DFT results

MACE-MPA-0 (machine-learned potential) gives anatase-type ZrO₂ a volume of 15.0 Å³ per atom. Experiment gives ZrO2 (P21/c) a volume of 11.74 Å³/atom (diffraction).
LDA gives a (001)-oriented Sc₂AlN₃ surface (Cmcm) (4.3 Å film) an ionization energy of 3.77 eV.
rSCAN gives a lead dopant on an indium site (Pb_In) (site 1 of 2) in In₂Ga₂Se₃Te (P3m1) (1 in 8) (remark: doubtful: the moment doesn't fit the electron count, so bands are partly filled on this k-mesh) a net spin moment of the cell of 0.773 μB and a largest spin moment on one atom of 0.114 μB.
PET-OMat-S (machine-learned potential) gives LiAg (R3̄m) a volume of 16.1 Å³ per atom. Experimentally, LiAg (Pm-3m) has a volume of 15.90 Å³/atom (diffraction).
PBEsol gives a neutral Pt-on-Pd antisite (6-fold site) in Ti3Pt2Pd3Si8 (Pm) (32-atom cell) a density of states within about 0.4 eV of the Fermi level of 0.462 states/eV per atom.
r2SCAN predicts that the (110) surface of NiSi (Pmmn) (4.4 Å film) has a computed band gap of 0.00 eV. Measurements on bulk NiSi (Pnma) find a band gap of 0 eV (a metal, no gap).
PBEsol gives a neutral vacancy on the silicon sublattice (V_Si) (site 5 of 8) in Ge₃Si₄ (Cm) (42-atom cell, Si-rich) (remark: doubtful: it includes the strain energy of another functional's geometry) a formation energy of 2.81 eV.
PBE+D3 predicts that an isolated sheet of alpha-SnO (P4/nmm) (3 layers) has a computed band gap of 0.71 eV. Experimentally, SnO (P4/nmm) has an optical gap of 4.2 eV (nanostructure, 1 layer, electron energy-loss onset).